Computed values

With PBEsol, we obtain for hexagonal Mg2Ni (+0.75% (10-10) biaxial strain) a DOS within ~0.4 eV of EF of 0.503 states/eV per atom, an E(ε) − E(0) of 0.821 meV/atom and a direction-averaged in-plane stress σip (positive for tension) of 1.057 GPa. With PBEsol, we obtain for Al2B2N3Sb (Cm) an enthalpy of formation of -0.53 eV/atom. With r²SCAN, we obtain for Mn2Ir3Ni3 (P4mm, No. 99) a net magnetic moment μ of 0.96 μ_B/atom. Calculations on InSbSeTe2 (R3m, No. 160) (+0.75% uniaxial deformation along [1-100]) with PBE+D3(BJ) yield an E(ε) − E(0) of 0.278 meV/atom and a uniaxial tensile stress (negative in compression) of 0.410 GPa. With PBE, we obtain for HfSiO4 (Cmmm, No. 65) an electron band mass of 0.52 m_e. With PBEsol, we obtain for HgZnS2 (P3m1, No. 156) (-3% uniaxial deformation along [11-20]) a strain averaged over the two transverse directions of 0.958 %. Calculations on MgCu2-type CaAl2 (0.5 GPa) with PET-MAD-S 1.6 (machine-learned potential) yield an average volume per atom of 21.1 Å^3/atom. Experiment gives CaAl2 (Fd-3m) at ambient pressure a volume of 21.49 Å³/atom (diffraction). With PBEsol, we obtain for Cs2MnS2 (Ibam, No. 72) (-0.75% uniaxial deformation along [001]) an average volume per atom of 31.6 Å^3/atom. Experiment gives unstrained Cs2MnS2 (Ibam) a volume of 33.54 Å³/atom (diffraction). Calculations on Ta4MoWCo2 (P4/mmm, No. 123) (+2.25% (110) biaxial strain) with PBE yield a unit-cell parameter a of 4.481 Å, a lattice constant c of 6.468 Å, a density of 14.35 g/cm3, a mean nearest-neighbor separation of 2.762 Å, a minimum first-shell coordination distance d_min of Mo of 2.761 Å and a d_max from Mo to its first coordination shell of 2.761 Å. Calculations on Sb3AsSe3 (R3m, No. 160) with LDA yield a directionally averaged hole effective mass (harmonic mean) of 0.705 m_e. Calculations on TaZn2 (Fd-3m) with r²SCAN yield a DOS within ~0.2 eV of EF of 0.368 states/eV per atom. With PBE, we obtain for scheelite-type CaWO4 (-3% (001) biaxial strain) a lattice strain Δd/d0 of the (001) planes of 2.552 %. With MACE-MPA-0 (machine-learned potential), we obtain for Zr2Mo2InTe8 (Imm2) (+1% biaxial strain in the (001) plane) an average volume per atom of 29.1 Å^3/atom. With PBE, we obtain for YSn2Pb (P4/mmm, No. 123) a DOS within ~0.2 eV of EF of 0.524 states/eV per atom. Calculations on MnP-type FeAs with LAK yield a maximum local spin moment of 1.928 μB. In experiments on FeAs (Pnma), the ordered moment is 0.5 μB (orthorhombic MnP-type, powder, for Fe, 12 K, neutron diffraction). With PBE, we obtain for GeBiInTe4 (I-4m2, No. 119) (8 GPa) a calculated bandgap of 0.00 eV. With AM05, we obtain for PbCd2SSe2 (P-3m1) (+3.6% biaxial strain in the (0001) plane) (remark: without LO-TO splitting) a highest-frequency Γ mode without LO–TO splitting of 192 cm⁻¹. With PBE+U, we obtain for CsVF6 (P42/mcm, No. 132) a net magnetic moment μ of 0.00 μ_B/atom. Calculations on a 2D sheet of MoSTe (uniaxial strain of -1% parallel to the shortest primitive vector) with LDA (VWN) yield a directionally averaged hole effective mass (harmonic mean) of 8.492 m_e. With SevenNet-l3i5 (machine-learned potential), we obtain for KLiTe (P4/nmm, No. 129) (-2% (001) biaxial strain) an average volume per atom of 29.9 Å^3/atom. Experimentally, unstrained KLiTe (P4/nmm) has a volume of 30.12 Å³/atom (diffraction). With rev-vdW-DF2, we obtain for PbSi4C2Ge3 (R3m, No. 160) (+2.4% (0001) biaxial strain) a lattice strain Δd/d0 of the (0001) planes of -0.777 %. Calculations on Mg2SO (P4/mmm, No. 123) (+0.5% (001) biaxial strain) with HSE06@PBE yield a calculated Eg (direct) of 4.588 eV. Calculations on WMoO6 (P4mm) with r²SCAN (remark: doubtful: it includes the strain energy of another functional's geometry) yield an enthalpy of formation of -2.19 eV/atom. Calculations on Mg2Ni3P (R-3m, No. 166) (+1.5% axial strain along [0001] at fixed cross-section) with MACE-MPA-0 (machine-learned potential) yield an E(ε) − E(0) of 2.256 meV/atom and a uniaxial tensile stress (negative in compression) of 3.653 GPa.